Computed values

Nb3Au (space group #129) / r²SCAN / energy of formation -0.11 eV/atom
CO2 (space group P42/mnm) / r2SCAN+rVV10 / energy of formation -1.38 eV/atom
Nb4HSe8 (space group #194) / r2SCAN+rVV10 / energy of formation -0.98 eV/atom
Zr17N18 (space group #166) / r²SCAN / energy of formation -1.86 eV/atom
ordered Na1.5Li1.5Sb (space group #156) / r2SCAN+rVV10 / energy of formation -0.64 eV/atom
Ra4SnAs4 (space group #137) / r2SCAN+rVV10 / energy of formation -1.07 eV/atom
Cd(OH)Cl (space group P63mc) / r2SCAN+rVV10 / energy of formation -1.33 eV/atom; vs experimental value: formation enthalpy = -498 kJ/mol (powder, 298 K, observed value from the National Bureau of Standards thermochemical tables)
Bi2PtO4 (space group #2) / r2SCAN+D4 / energy of formation -1.04 eV/atom